Calculated properties

Q: What does r2SCAN give for wolframite-type NiMoO4 (+2% biaxial strain in the (010) plane) (remark: not the ground state)?
A: The total magnetic moment per atom is 0.33 μB/atom.

Task: estimate the PBEsol result for Y2MnRe3Al4C2 (Fmmm).
Answer: total magnetic moment per atom 0.10 μB/atom

Task: estimate the PBEsol result for WPt2Ni (I4/mmm) (on the lattice of WRu2Ni).
Answer: total magnetic moment per atom 0.00 μB/atom

Task: estimate the vdW-DF-cx result for Ba2IrZnO6 (Fm-3m) (-2% biaxial strain in the (001) plane) (remark: not the ground state).
Answer: total magnetic moment per atom 0.25 μB/atom

Task: estimate the optB88-vdW result for Co4Ni3Pt3Cu2 (#139).
Answer: total magnetic moment per atom 0.80 μB/atom

Q: What does HISS give for Ni3In (#221)?
A: The total magnetic moment per atom is 0.33 μB/atom.

Task: estimate the r2SCAN+rVV10 result for Sr2MnSnO6 (I4/m) (+2.4% biaxial strain in the (001) plane, other dimensions held).
Answer: total magnetic moment per atom 0.30 μB/atom

Q: What does optB88-vdW give for CoPt2Ni (#12)?
A: The total magnetic moment per atom is 0.84 μB/atom.

Q: What does HSE06 give for Heusler FeCo2Ga (+1.5% uniaxial strain along [111])?
A: The total magnetic moment per atom is 1.57 μB/atom.
As measured, unstrained FeCo2Ga (Fm-3m) has a saturation moment per atom of 1.292 μB.

Task: estimate the rVV10 result for V2Mo2SSe7 (#156).
Answer: total magnetic moment per atom 0.16 μB/atom

Task: estimate the r2SCAN result for corundum-type V2O3 (#167) (+2.4% uniaxial strain along [0001], other dimensions held).
Answer: total magnetic moment per atom 0.80 μB/atom

Q: What does PBEsol give for BaNi2Ge2O7 (#139) (remark: not the ground state)?
A: The total magnetic moment per atom is 0.31 μB/atom.

Q: What does LDA+SOC give for CaTi2Cu3 (#123)?
A: The total magnetic moment per atom is 0.11 μB/atom.

Q: What does r2SCAN give for MnNiO2 (#65) (at 4 GPa)?
A: The total magnetic moment per atom is 1.22 μB/atom.

Q: What does r2SCAN+SOC give for BaVO2H (#123)?
A: The total magnetic moment per atom is 0.40 μB/atom.

Task: estimate the HSE06 result for VPb2Br6 (#12) (on the lattice of VPb2I6).
Answer: total magnetic moment per atom 0.33 μB/atom

Task: estimate the mBEEF result for FeMnNi (#107) (on the lattice of FePdNi).
Answer: total magnetic moment per atom 2.46 μB/atom

Q: What does PBEsol give for ScMnPt2 (I4/mmm)?
A: The total magnetic moment per atom is 1.05 μB/atom.

Task: estimate the MS2 result for Re2CoGa (F-43m) (on the lattice of Mn2CoGa).
Answer: total magnetic moment per atom 0.44 μB/atom

Task: estimate the r2SCAN+rVV10 result for B2 CoSi (+2.25% shear strain between [001] and [110]).
Answer: total magnetic moment per atom 0.46 μB/atom

Q: What does r2SCAN+rVV10 give for TiCo7 (#225) (on the lattice of TiRh7) (remark: doubtful)?
A: The total magnetic moment per atom is 1.38 μB/atom.

Task: estimate the LDA result for VNiSb (F-43m) (at 2.5 GPa).
Answer: total magnetic moment per atom 0.63 μB/atom

Q: What does rVV10 give for CrGa2Te4 (#164)?
A: The total magnetic moment per atom is 0.50 μB/atom.

Task: estimate the HSE06 result for LaY2TiO (#123) (on the lattice of LaY2ZrO).
Answer: total magnetic moment per atom 0.57 μB/atom